- B₆GaMg (Cmce, no. 64): HSE calculated band gap Eg 1.50 eV
- potassium aluminate (KAlO₂) (Pna2₁, no. 33): HSE calculated band gap Eg 5.77 eV
- HLi₄Si₂ (Cmmm, no. 65): r²SCAN calculated band gap Eg 0.00 eV
- Mg₂O₆SbTl (R3, no. 146): r2SCAN+rVV10 calculated band gap Eg 1.93 eV
- Ag₆Ge₃P₁₂Si₄Sn₃ (Cm, no. 8): HSE calculated band gap Eg 0.54 eV
- CaPt₃S₄ (Pm3̄n, no. 223): HSE calculated band gap Eg 0.37 eV
- ZnInGaO4 (Imma): HSE calculated band gap Eg 3.39 eV [lab value: ZnInGaO4 (R-3m): band gap = 3.5 eV (single crystal)]
- AsGa₂In₂P₃ (C2, no. 5): HSE calculated band gap Eg 1.63 eV
- orthorhombic-II zirconia: HSE calculated band gap Eg 4.44 eV [lab value: ZrO2 (phase not stated): band gap = 5.8 eV (gate oxide)]
- Nb₄O₈Tl₃ (P6̄m2, no. 187): r²SCAN calculated band gap Eg 0.00 eV
- ZrTiO4 (P2/c): DD-r2SCANH with spin-orbit coupling calculated band gap Eg 5.12 eV [lab value: ZrTiO4 (alloy, Pbcn): band gap = 3.65 eV (diffuse reflectance at room temperature)]
- HgSe₂Zn (I4̄2d, no. 122): HSE calculated band gap Eg 1.00 eV
- CaPb₄Se₅ (P4/nmm, no. 129): HSE calculated band gap Eg 0.99 eV
- LiLuF4 (P4/nbm): HSE calculated band gap Eg 9.60 eV [lab value: LiLuF4 (scheelite, I41/a): band gap = 10.4 eV (single crystal)]
- H₆HfSc₂ (P3̄m1, no. 164): r2SCAN+D4 calculated band gap Eg 0.00 eV
- MgP₃Te (P2₁, no. 4): HSE calculated band gap Eg 0.89 eV
- rhombohedral bismuth triiodide: G0W0 with spin-orbit coupling calculated band gap Eg 2.40 eV [lab value: band gap = 1.7 eV]
- GaSeSi (R3̄m, no. 166): HSE calculated band gap Eg 1.57 eV
- C₂MoSc (R3̄m, no. 166): r²SCAN calculated band gap Eg 0.00 eV
- As₄MgZn₅ (Fddd, no. 70), spin polarization neglected: r2SCAN+rVV10 calculated band gap Eg 0.75 eV
- nitrogen trifluoride (NF₃) (P3̄, no. 147): rev-vdW-DF2 calculated band gap Eg 6.30 eV
- Na3AlF6 (R3): TASK calculated band gap Eg 11.08 eV
- BiB3O6 (Pca21): HSE calculated band gap Eg 5.37 eV [lab value: BiB3O6 (C2): band gap = 4.55 eV (single crystal)]
- BeCdP₄Zn₂ (P2₁, no. 4): HSE06 with spin-orbit coupling calculated band gap Eg 1.22 eV
- CsFeAlH6 (P-3m1): HSE calculated band gap Eg 3.86 eV
- WMoSe2S2 (P-6m2): DD-RSH-CAM with spin-orbit coupling calculated band gap Eg 0.69 eV [lab value: WMoSe2S2 (alloy, P63/mmc): optical gap = 1.74 eV (nanostructure, UV-Vis absorbance)]
- Cs₃In₁₀Sb₇ (Cc, no. 9): r2SCAN+rVV10 calculated band gap Eg 0.25 eV
- AsBiCdCs₂Sr (Pmc2₁, no. 26): PBE0 calculated band gap Eg 1.23 eV
- Au₂SiTe₄Zn (I4̄, no. 82): HSE calculated band gap Eg 0.64 eV
- CaHMnP (P4/nmm, no. 129): HSE calculated band gap Eg 1.32 eV
- GeSi8As7 (P2/m): r2SCAN0 calculated band gap Eg 1.63 eV
- Mg₃MoO₆ (R3̄, no. 148): r²SCAN calculated band gap Eg 2.81 eV